DFT results

Calculations on Ga substituting for Sn in tetragonal ordered Sn0.125Ge0.125Si0.75 (space group P-42m) (sublattice concentration 1/4) with DFT (PBEsol) (remark: doubtful) yield an average bond length at the dopant site (4 nearest neighbors) of 2.370 Å.
With PBE0@PBE, we obtain for a 2D sheet of trigonal SiH (space group P-3m1) (3L) an ionization potential of 5.87 eV.
With DFT-LDA, we obtain for CaC2-type BaO2 (0 0 1) (3.5 Å thick) an EA of 2.06 eV.
With DFT (PBEsol), we obtain for rhombohedral ordered In0.5AlGa0.5O3 (space group R3) a mean atomic volume of 9.8 Å^3/atom.
With optB88-vdW, we obtain for trigonal ordered GaTe0.5Se0.5 (space group P3m1) (remark: doubtful: the gap is so narrow that the bands may be inverted) an electron band mass of 0.08 m_e.
Calculations on a neutral Ba vacancy in tetragonal BaS3 (space group P-42_1m) (S-rich limit, 32-atom supercell) with DFT-LDA (remark: doubtful: it includes the strain energy of another functional's geometry) yield a ΔEf of 1.31 eV.
Calculations on Al3GaAs2Sb2 (space group Pm) with DFT (PBEsol) yield a formation energy per atom of -0.22 eV/atom.
With PBE+D3(BJ), we obtain for alpha-quartz GeO2 (space group P3221) a formation energy per atom of -1.59 eV/atom. In experiments on it, the formation enthalpy is -550 kJ/mol (298 K, thermochemical tables).
Calculations on a 2D sheet of γ-GaSe (space group R3m) (2L) with r2SCAN+D3(BJ) yield a cleavage energy of 0.27 J/m².
With DFT (PBE), we obtain for rhombohedral Sn2KRbO3 (space group R-3m) a direction-averaged hole mass mh (harmonic mean) of 0.235 m_e, a Voigt–Reuss–Hill shear modulus of 18.00 GPa, an E_VRH of 44.02 GPa, a C11 of 77.01 GPa, a C12 of 19.51 GPa and a C13 of 4.45 GPa.
With SevenNet-l3i5 (machine-learned potential), we obtain for orthorhombic NiPtGeSi (1 0 0) (space group Pmn2_1) (5.3 Å thick) a γ_surf of 1.22 J/m².
With DFT (PBEsol), we obtain for trigonal PtSeTe (10-10) (space group P-3m1) (6.8 Å thick) an E_vac − EF of 4.98 eV.
Calculations on a neutral As-on-Fe antisite in SrFe2As2 (space group I4/mmm) (25-atom cell) with r2SCAN+rVV10 yield an electronic density of states near the Fermi level (within about 0.4 eV) of 0.683 states/eV per atom, a spin polarization around the Fermi energy of -37.11 %, a total spin moment per cell of 22.52 μ_B and a largest local magnetic moment (spin contribution) of 2.654 μ_B.
Calculations on Si substituting for P (next to 3 Al and 1 Ga) in hexagonal AlGa2P3 (space group P6_3mc) (sublattice concentration 1/18) with DFT (PBE) (remark: doubtful: it includes the strain energy of another functional's geometry) yield an energy of substitution of 2.36 eV.
With PBE+D3(BJ), we obtain for a neutral O vacancy (site 2 of 3) in orthorhombic ordered Sn0.75Ge0.25O2 (space group Cmmm) (24-atom host supercell, chemical potentials taken from the elemental phases) (remark: doubtful: it includes the strain energy of another functional's geometry) a ΔEf of 3.47 eV.
With DFT-LDA, we obtain for orthorhombic HfCaSi2 (0 1 0) (space group Amm2) (6.0 Å thick) a γ_surf of 1.77 J/m².
Calculations on the (100) surface of Ru3Pt (space group Imm2) (5.4 Å film) with DFT (PBEsol) yield an E_vac − EF of 4.84 eV.
Calculations on a neutral Ba vacancy in cubic perovskite SnBaO3 (35-atom host supercell, chemical potentials taken from the elemental phases) with DFT-LDA (remark: doubtful: it includes the strain energy of another functional's geometry) yield a ΔEf of 10.06 eV.
Calculations on trigonal Nb3TiC2N2 (space group P3m1) with DFT (PBEsol) (remark: doubtful: it includes the strain energy of another functional's geometry) yield a formation energy per atom of -0.81 eV/atom.
With PET-OMAD-S (machine-learned potential), we obtain for rhombohedral GaLiSe2 (space group R3m) a mean atomic volume of 22.9 Å^3/atom. Measurements on GaLiSe2 (Pna21) find a volume of 22.98 Å³/atom (diffraction).
With LAK, we obtain for a 2D sheet of rhombohedral GeBiSbTe4 (space group R3m) (2L) (remark: doubtful) an EA of 5.09 eV.
Calculations on WMo3N4 (space group P-6m2) with MACE-MPA-0 (machine-learned potential) yield a Voigt–Reuss–Hill shear modulus of 210.5 GPa, an E_VRH of 542.7 GPa, a C11 of 693.8 GPa, a C12 of 308.3 GPa, a C13 of 249.2 GPa and a C33 of 870.8 GPa.
With DFT (PBEsol), we obtain for hexagonal ScInSe3 (space group P6_3/mmc) a formation energy per atom of -0.95 eV/atom.
Calculations on tetragonal Sn2KCl5 (space group I4/mcm) with r2SCAN meta-GGA yield a mean atomic volume of 28.3 Å^3/atom.